Simulation summary

crystal  space group  case  theory  result  lab value
calcite-type FeBO3  -  -  optB88-vdW  unit-cell edge length a 4.650 angstrom; cell parameter along the c axis 14.483 angstrom  a = 4.626, c = 14.493 Å (rhombohedral calcite structure, single crystal)
kyawthuite (BiSbO4)  -  -  revPBE+D3  atomic volume 13 Å3/atom  volume = 12.86 Å³/atom (293 K, diffraction)
CaPtO3  Cmcm  -  BLYP  atomic volume 12 Å3/atom  volume = 11.40 Å³/atom (diffraction)
alpha-W2LuKO8  -  -  PBE0  E_form -2.6 eV atom⁻¹  -
ferroelectric NbLiO3  R3c  -  optB88-vdW  elastic stiffness c33 231 GPa; elastic stiffness c44 60.0 GPa; elastic stiffness c66 69.0 GPa  C33 = 242.4 GPa (single crystal, constant electric field), C44 = 60 GPa (single crystal, constant field), C66 = 75 GPa (single crystal, from (c11-c12)/2)
geikielite (TiMgO3)  -  -  HSE06+D3  elastic stiffness c33 299 GPa; elastic stiffness c44 93.1 GPa; elastic stiffness c66 105 GPa  -
PbBiO2Cl  Cmcm  on the r2SCAN structure  LC-ωPBE  computed E_gap 7.7 eV  optical gap = 2.45 eV (at an unstated temperature, by diffuse reflectance, on a powder)
perovskite ScNdO3  -  -  r²SCAN+D3  atomic volume 13 Å3/atom  volume = 12.91 Å³/atom (diffraction)
eta′-Sn5Cu6  -  -  revPBE  bulk modulus 74 GPa  bulk modulus = 84.4 GPa (ultrasonic pulse-echo)
RhSb3  Im-3  -  BLYP  elastic stiffness c33 144 GPa; elastic stiffness c44 41.6 GPa; elastic stiffness c66 41.6 GPa  -
AlN  -  -  RPBE  unit-cell edge length a 3.149 angstrom; cell parameter along the c axis 5.050 angstrom  a = 3.112, c = 4.981 Å (wurtzite)
AgTlTe2  I-4m2  -  vdW-DF3-opt2  unit-cell edge length a 3.503 angstrom; cell parameter along the c axis 18.947 angstrom  a = 3.92, c = 15.22 Å (298 K)